Simulation summary

Task: estimate the HISS+SOC result for the BeCu2I4 (101) surface (space group I-42m) (21.0 Å film).
Answer: ionization energy 6.35 eV

Task: estimate the PET-OMat-S+D3(BJ) (machine-learned potential) result for Ga4Al2In2TeSe3S4 (space group Cm).
Answer: G_VRH 19.24 GPa, VRH Young's modulus 48.15 GPa, maximum zone-centre phonon frequency ω_max of the modelled cell 410.4 cm-1, formation energy referenced to the P3m1 phases of Ga2AlInSe2S2 and Ga2AlInTe2S2 1.947 meV atom⁻¹ and isotropic Poisson ratio (VRH) 0.251

Q: What does WC give for Ru6Al4SiGe (space group C2/m)?
A: The density of electronic states g(E) within roughly 0.4 eV on either side of the Fermi level is 0.569 states/eV per atom.

Q: What does GGA-PBEsol give for Ag2S (silver sulphide) (space group P2_12_12_1)?
A: The average volume per atom is 17.4 Å³ per atom.
In experiments on Ag2S (P21/c), the volume is 18.95 Å³/atom (diffraction).

Task: estimate the MN12-L result for RhPt4Cu7 (space group P-3m1).
Answer: density of electronic states g(E) within roughly 0.4 eV on either side of the Fermi level 0.521 states/eV per atom

Q: What does r²SCAN+D3(BJ) give for Sb2OS2 (antimony oxysulfide) (space group P4/nmm)?
A: The median energy of optical transitions is 1.722 eV.

Q: What does r²SCAN give for Pt5Ni4 (space group C2/m)?
A: The density of electronic states g(E) within roughly 0.2 eV on either side of the Fermi level is 1.078 states/eV per atom, the spin polarisation in the vicinity of the Fermi level is -65.50 % and the maximum local spin moment is 0.973 Bohr magnetons.

Task: estimate the r²SCAN+rVV10 result for Hg substituting for Al in Rh3Al (space group I4/mmm) (1 in 8).
Answer: substitution energy 2.52 eV

Q: What does optB88-vdW give for Ca4SO3Cl4 (space group C2) (remark: doubtful: it includes the strain energy of another functional's geometry)?
A: The formation energy referenced to the C2/m phases of CaOCl and CaSCl is 16.23 meV atom⁻¹.

Q: What does SCAN+rVV10 give for Ag8PdZnAl2 (space group Cm) (close pair)?
A: The density of electronic states g(E) within roughly 0.4 eV on either side of the Fermi level is 0.294 states/eV per atom.

Q: What does r²SCAN+D3(BJ)-ATM give for La2InGe (space group Amm2)?
A: The E_form is -0.79 eV/atom.

Task: estimate the HSE06 result for Sn incorporated on the Tl sublattice in PdTl2F6 (space group Fm-3m) (1 in 8) (remark: doubtful: it includes the strain energy of another functional's geometry).
Answer: substitution energy -0.48 eV

Task: estimate the GGA-PBEsol result for Au8In (space group C2/m) (remark: doubtful).
Answer: density of electronic states g(E) within roughly 0.2 eV on either side of the Fermi level 0.324 states/eV per atom

Task: estimate the r²SCAN result for the CaAu3Sn3 (010) surface (space group P2_1/m) (9.4 Å film).
Answer: workfunction 4.13 eV

Task: estimate the Stillinger-Weber (force field) result for CdHgSSe (space group P3m1).
Answer: G_VRH 28.42 GPa, VRH Young's modulus 73.17 GPa, single-crystal elastic constant C11 96.48 GPa, single-crystal elastic constant C12 38.14 GPa, single-crystal elastic constant C13 35.96 GPa and single-crystal elastic constant C33 103.4 GPa

Task: estimate the HISS result for CuInTe2 (space group I-42d).
Answer: computed widest gap in the density of states around EF 1.332 eV and computed E_LUMO − E_HOMO 1.332 eV
When CuInTe2 (I-42d) is measured, the band gap is 1.0 eV.